formula & symmetry & system & functional & computed E_g [eV] & measured \\
\hline
Li2PtF6 & P4_2/mnm & - & HSE06 & 4.7 & - \\
WP2(100) surface & C2/m & 11.1 Å thick & HSE06 & 0.0 & bulk WP2 (Cmc21): band gap 0 eV (a metal, no gap) \\
NiPd5Sn8 & P1 & - & PBEsol & 0.0 & - \\
LuScO3 & Pnma & (100) surface, 5.6 Å film & HSE12 & 4.7 & - \\
Na4CdAs2(11-20) surface & R-3m & 7.7 Å thick & PBEsol & 0.2 & - \\
RbIO3(110) surface & Pmn2_1 & 10.9 Å thick & HSE06 & 4.7 & bulk RbIO3 (R3m): band gap 4.0 eV (powder) \\
TiCl3 & C2/c & - & LDA & 0.0 & - \\
MgHfZn & - & film, in (100) orientation,, thickness ≈ 8 Å, Ca substituted for the outermost Mg & HSE06 & 0.0 & - \\
tetragonal InTe & - & - & HSE06 & 0.3 & band gap 0.4 eV (tetragonal TlSe-type, 77 K, scanning tunnelling spectroscopy) \\
Zr2AuZn & P4/mmm & - & MVS & 0.0 & - \\
SrIn5(100) surface & Cmmm & 4.7 Å thick & WC & 0.0 & - \\
Ga5As3Sb2(100) surface & I-4m2 & 6.2 Å thick & HSE06 & 0.5 & GaAs0.6Sb0.4 (alloy, F-43m): band gap 0.95 eV (298 K, E0 transition; flash-evaporated films and bulk samples, optical measurement) \\
YScZnIn(110) surface & F-43m & 5.0 Å thick & HSE12s & 0.0 & - \\
CeAu4Zn2(100) surface & I4/mmm & 3.5 Å thick & r2SCAN+SOC & 0.0 & - \\
YIrPtSi2(100) surface & P4/nmm & 4.1 Å thick & HSE12 & 0.0 & - \\
InGaAl8N10 & P4/m & - & HSE06 & 4.2 & - \\